{"formula": "cubic ordered HgTe0.25S0.75", "sg": "#215", "xc": "DFT-PBEsol", "shear sound speed (polycrystalline) [km/s]": 1.339, "θD^el [K]": 148.8}
{"formula": "half-Heusler TaIrGe", "case": "in the TaIrSi lattice", "expt.": "unstrained TaIrGe (cubic half-Heusler (LiAlSi-type), F-43m): band gap = 1.64 eV (ceramic, 300 K, UV-vis diffuse reflectance)", "xc": "evGW0@r²SCAN", "calculated energy band gap [eV]": 1.30}
{"formula": "rhombohedral Al5P2As2Sb", "sg": "#160", "case": "P = 6 GPa", "xc": "hybrid DFT (HSE06)", "calculated energy band gap [eV]": 0.65}
{"formula": "cubic TaCr2Mn", "sg": "#216", "case": "under biaxial strain of +2.4% in the (111) plane", "xc": "DFT-PBEsol", "atomic volume [Å3/atom]": 12.8}